Simulation summary

With DFT-PBEsol, we obtain for cubic LaAlO3 ((001) plane strained biaxially by -2.25%) a theoretical direct band gap of 3.215 eV. As measured, unstrained LaAlO3 (perovskite, R-3c) has a band gap of 5.6 eV.

Calculations on LaAgHf2O6 (P4/mmm) (at 8 GPa) with DFT-PBEsol yield a theoretical direct band gap of 1.674 eV.

Calculations on Bi2Sb2SeTe5 (Cm, #8) with mBJ yield a theoretical direct band gap of 0.362 eV.

Calculations on a 2D form of BiSb3Se6 with r2SCAN+rVV10 yield a theoretical direct band gap of 1.119 eV.

Calculations on a 2D form of BiSbS3 with rSCAN yield a theoretical direct band gap of 1.425 eV.

With optB86b-vdW, we obtain for AlP (F-43m, #216) (in the AlAs lattice) a theoretical direct band gap of 2.211 eV. In the lab, unstrained AlP (zincblende, F-43m) shows a smallest direct gap of 3.62 eV (300 K, excitonic gap, photoluminescence).

Calculations on NaClF2 (R-3m, #166) with AM05 yield a theoretical direct band gap of 3.405 eV.

With HSE06@PBE, we obtain for 6H-ZnS (-4.5% axial strain along [0001] at fixed cross-section) a theoretical direct band gap of 3.253 eV. As measured, unstrained ZnS (6H, P63mc) has a band gap of 3.84 eV.

With DFT (LDA), we obtain for SiC (P3m1, #156) ((0001) plane strained biaxially by +1.5%) a theoretical direct band gap of 2.799 eV. In experiments on unstrained SiC (3C, F-43m), the smallest direct gap is 6.0 eV (298 K).

With HSE06@PBE, we obtain for Cd2SSe (R3m, #160) a theoretical direct band gap of 1.542 eV.

Calculations on Rb2TiF6 (P-3m1, #164) (in the Rb2HfF6 lattice) with HSE03 yield a theoretical direct band gap of 6.616 eV.

Calculations on GeSi5N8 (Pm, #6) ((001) plane strained biaxially by -1.5%) with HSE06@PBE yield a theoretical direct band gap of 5.701 eV.

With PW91, we obtain for Mg4S3Te (P3m1, #156) a theoretical direct band gap of 1.189 eV.

Calculations on PbSi2C3 (P63mc, #186) ((11-20) plane strained biaxially by +1.5%) with DFT-PBEsol yield a theoretical direct band gap of 0.809 eV.

Calculations on orthorhombic tridymite (SiO2) (C2221, #20) (+1.5% biaxial (001) strain at constant perpendicular cell length) with HSE06@PBE yield a theoretical direct band gap of 7.360 eV. Experiment gives unstrained SiO2 (P42/mnm) an optical gap of 8.75 eV (single crystal, 290 K, optical absorption threshold).

With PBE0@PBE, we obtain for CdZnS2 (P63mc, #186) ((10-10) plane strained biaxially by +1%) a theoretical direct band gap of 3.069 eV.